SevenNet-l3i5 (machine-learned potential) predicts that NbZrPb₂O₆ [P4mm] has a volume of 14.6 Å³/atom. EAM (force field) gives B2 AlNi (ε_biax = +1.6% in the (110) plane) a volume of 11.6 Å³/atom. Experimentally, unstrained AlNi (Pm-3m) has a volume of 11.96 Å³/atom (diffraction). GGA-PBEsol gives ZnHgOSe [P3m1] a volume of 18.8 Å³/atom. GGA-PBEsol predicts that ordered PtGe₀.₅Si₀.₅ [Pmn2₁] (ε_biax = +1% in the (010) plane) has a volume of 15.7 Å³/atom. PBE+D3(BJ) gives ZnSiN₂ [P-6m2] (at 6 gigapascals) a volume of 10.9 Å³/atom. PET-OMat-S (machine-learned potential) predicts that Bi₂TaSbO₁₀ [P4mm] (at 3 gigapascals) has a volume of 20.2 Å³/atom. PBE+U gives Ba3SrNi4F16 [Cm] a volume of 14.9 Å³/atom. Stillinger-Weber (force field) gives Cd₃HgS₂Se₂ [P3m1] (ε_biax = -1% in the (0001) plane) a volume of 25.9 Å³/atom. PET-OMat-S (machine-learned potential) predicts that anti-CdI2-type Ta₂C (ε_biax = -2% in the (0001) plane) has a volume of 13.6 Å³/atom. Experiment gives unstrained Ta2C (P-3m1) a volume of 13.77 Å³/atom (293 K, diffraction). GGA-PBEsol predicts that Ni₂Pt₂GeSi [Cm] has a volume of 14.1 Å³/atom. GGA-PBE gives rhombohedral Sb ([11-20] axis strained uniaxially by +1%) a volume of 32.8 Å³/atom. In experiments on unstrained Sb (R-3m), the volume is 30.21 Å³/atom (299 K, diffraction). GGA-PBEsol predicts that CuVCl₂F [P2/m] has a volume of 16.8 Å³/atom. PET-MAD-S 1.6 (machine-learned potential) gives GaAuTe₂ [P3m1] (ε_biax = -1% in the (0001) plane) a volume of 30.5 Å³/atom. r²SCAN predicts that ordered Cd₀.₅Zn₀.₅O [R3m] (ε_biax = -1.5% in the (10-10) plane) has a volume of 13.7 Å³/atom. GGA-PBEsol gives Pb5S2Se3 [C2/m] a volume of 27.2 Å³/atom. SevenNet-l3i5 (machine-learned potential) gives ScGaBiAlO6 [R3] a volume of 11.2 Å³/atom. LDA gives CaGa2 [Fd-3m] a volume of 19.0 Å³/atom. GGA-PBE gives Hf₂SrBaO₆ [P4/nbm] a volume of 14.4 Å³/atom. rev-vdW-DF2 gives Mo2S3Se [P21/m] (-1.2% biaxial strain in the (001) plane) a volume of 18.2 Å³/atom. r²SCAN predicts that ZrHfCN [R3m] has a volume of 12.3 Å³/atom. GGA-PBEsol predicts that Ni₃Si [Pm-3m] has a volume of 10.4 Å³/atom. PET-OMat-S (machine-learned potential) gives Cu₃Co₅ [P-6m2] a volume of 11.2 Å³/atom. PBEsol+D3(BJ) gives 4H-SnS₂ a volume of 21.1 Å³/atom. GGA-PBEsol predicts that AlTa₅SiC₃ [R3m] has a volume of 13.2 Å³/atom.